{"formula": "Ta2O5", "sg": "Cmmm", "case": "(010) surface, 13.1 Å film", "observed": "bulk Ta2O5 (Amm2): band gap 4.0 eV (powder, diffuse reflectance)", "xc": "PBE0@PBE", "theoretical minimum direct band gap [eV]": 4.406}
{"formula": "Al", "sg": "Fm-3m", "case": "neutral Al vacancy, 36-atom cell, from the pure elements", "observed": "Al (Fm-3m): vacancy formation energy 0.66 eV (recommended monovacancy formation enthalpy)", "xc": "AM05", "remark": "doubtful: it includes the strain energy of another functional's geometry", "defect formation enthalpy ΔHf [eV]": 0.87}
{"formula": "ThGa", "sg": "Pnma, #62", "case": "neutral interstitial N atom, 32-atom supercell, Ga-rich conditions", "xc": "PET-MAD-S 1.6 (machine-learned potential)", "defect formation enthalpy ΔHf [eV]": -2.44}
{"formula": "romarchite (SnO)", "case": "neutral vacancy on the O sublattice, 32-atom supercell, Sn-rich conditions", "xc": "DFT-LDA", "remark": "doubtful: it includes the strain energy of another functional's geometry", "defect formation enthalpy ΔHf [eV]": 1.29}